Simulation summary

| compound | symmetry | system | experiment | functional | result |
|---|---|---|---|---|---|
| Cu1 La2 Li1 O2 Te2 | P-4m2 | - | - | DD-PBE0 | computed lowest direct bandgap 2.764 eV |
| B2 Cd1 O6 Si1 | R-3 | - | - | evGW0@r²SCAN | computed lowest direct bandgap 7.308 eV |
| Bi1 S3 Sc1 | R3c | +0.8% uniaxial strain along [1-100] | - | HSE06 | computed lowest direct bandgap 2.489 eV; strain energy per atom 0.266 meV per atom; uniaxial stress σ (positive in tension) 0.450 GPa |
| Al2 As3 Ga2 Sb1 | C2 | - | - | DD-r²SCANH | computed lowest direct bandgap 1.641 eV |
| cesium lead tribromide | R-3c | +1.5% biaxial strain in the (0001) plane | - | evGW0@r²SCAN | computed lowest direct bandgap 3.349 eV |
| AlP | P42/mnm | -1.5% biaxial strain in the (100) plane | unstrained AlP (zincblende, F-43m): smallest direct gap = 3.62 eV (300 K, excitonic gap, photoluminescence) | PBEsol | computed lowest direct bandgap 1.921 eV |
| As1 Ge1 Se1 | Pnna | +2.25% uniaxial strain along [010] | - | HSE06+D3(BJ) | computed lowest direct bandgap 2.427 eV |
| K1 O5 Sb1 Zr1 | C2/c | on the lattice of KZrPO5 | - | HSE06 | computed lowest direct bandgap 3.837 eV |
| CsLuRuH6 | F-43m | - | - | HSE06 | computed lowest direct bandgap 3.183 eV |
| NaSbSe2 | R3m | - | NaSbSe2 (Fm-3m): band gap = 1.3 eV (298 K, approximate) | M06-SX | computed lowest direct bandgap 1.653 eV |
| Ag1 Na1 Se1 | F-43m | - | - | B3PW91 | computed lowest direct bandgap 1.398 eV |
| Ge3 Si2 Sn1 | Imm2 | - | - | v2-sregTM | computed lowest direct bandgap 0.660 eV |
| O8 Pb6 Si1 | F-43m | - | - | MS1 | computed lowest direct bandgap 2.606 eV |
| Ca1 Cd1 O1 S1 | P6_3mc | on the lattice of CaCdOSe | - | PBEsol | computed lowest direct bandgap 1.552 eV |
| copper(I) dicyanamide | Cmcm | +2% biaxial strain in the (001) plane | - | TPSS | computed lowest direct bandgap 2.834 eV |
| Hg2 S3 Se3 Zn4 | P3m1 | +1% uniaxial strain along [0001] | - | vdW-DF3-opt2 | computed lowest direct bandgap 0.275 eV |
| K1 Li1 O4 S1 | I-4 | on the lattice of LiAgSO4 | - | HSE06 | computed lowest direct bandgap 7.673 eV |
| wurtzite BP | P63mc | +0.75% biaxial strain in the (11-20) plane | BP (F-43m): smallest direct gap = 4.25 eV (film, photo- and electroreflectance) | HSE06 | computed lowest direct bandgap 3.542 eV; strain energy per atom 1.907 meV per atom; mean in-plane stress σ_∥ (positive = tensile) 3.471 GPa |
| Cs3 O4 Re1 | I-42m | - | - | r²SCAN0 | computed lowest direct bandgap 4.367 eV |
| Al2 Ga1 P3 | P31m | - | - | LDA | computed lowest direct bandgap 1.806 eV |
| Mg3 S5 Se2 Zn4 | R3m | - | - | rev-vdW-DF2 | computed lowest direct bandgap 1.684 eV |
| In3GaSe2S2 | Cm | - | - | optB88-vdW | computed lowest direct bandgap 1.353 eV |
| PtS2 | R-3m | -3.6% biaxial strain in the (0001) plane | - | HSE06+D3(BJ) | computed lowest direct bandgap 1.971 eV |
| bismuthinite (Bi2S3) | Pnma | -0.75% biaxial strain in the (100) plane | Bi2S3 (Pnma): smallest direct gap = 1.7 eV (electrodeposited film) | MGGAC | computed lowest direct bandgap 1.989 eV |